Calculated properties

| compound | space group | case | functional | remark | result | measured |
|---|---|---|---|---|---|---|
| tetragonal Ag2SrZn2 | I4/mmm, No. 139 | - | WC | without LO-TO splitting | highest phonon wavenumber at q = 0 (without LO–TO splitting) 191 cm-1 | - |
| Li2TaNbO6 | R3 | - | PET-OMAD-S (machine-learned potential) | - | arithmetic mean of the Voigt and Reuss shear moduli 77.57 GPa; E_Hill 191.3 GPa; highest Gamma-point phonon wavenumber of the calculated cell 877.6 cm-1; mixing energy relative to LiNbO3 and LiTaO3 in the R3c structure 2.098 meV/atom; Hill-averaged Poisson ratio 0.233; vL (polycrystal) 6.062 km/s | - |
| cubic CuHfInNi | F-43m, No. 216 | (001) in-plane biaxial strain of -1% | PET-OMat-S (machine-learned potential) | - | average volume per atom 16 Å³/atom | - |
| tetragonal GeMgP4SiZn | I-4, No. 82 | - | DFT-LDA | - | reciprocal of the direction-averaged inverse hole effective mass 0.328 m0 | - |
| CuHgGaTe3 | Cm | - | r2SCAN meta-GGA | - | minimum optical phonon frequency ω_min at the Γ point (imaginary modes negative) 29.06 cm-1; average lattice thermal conductivity at room temperature 2.353 W/m-K; isotropic average of the lattice thermal conductivity tensor at room temperature in the absence of isotopic disorder 2.368 W/m-K | - |
| Pt | Fm-3m | +3% uniaxial strain along [001] | OFR2 | - | ρλ figure of merit for basal-plane transport 3.551 10⁻¹⁶ Ω m²; c-axis resistivity–mean free path product 3.654 10⁻¹⁶ Ω m²; E_strained − E_unstrained 6.322 meV/atom; σ_uniaxial (tensile > 0) 4.712 GPa | - |
| YVO4 | I41/amd | - | r2SCAN meta-GGA | - | average lattice thermal conductivity at room temperature 9.318 W/m-K; κph(300 K) perpendicular to the c axis 8.212 W/m-K; lattice thermal conductivity parallel to c (300 K) 11.53 W/m-K; isotropic average of the lattice thermal conductivity tensor at room temperature in the absence of isotopic disorder 9.329 W/m-K | thermal conductivity = 12.1 W/(m K) (along c, 295 K, quasi-one-dimensional flash method), thermal conductivity = 8.9 W/(m K) (in the basal plane, 295 K, quasi-one-dimensional flash method), thermal conductivity = 9.5 W/(m K) (single crystal, along c, undoped, approximate literature average) |
| trigonal Co2Si3 | P-3m1, No. 164 | - | DFT-LDA | - | average volume per atom 11 Å³/atom | - |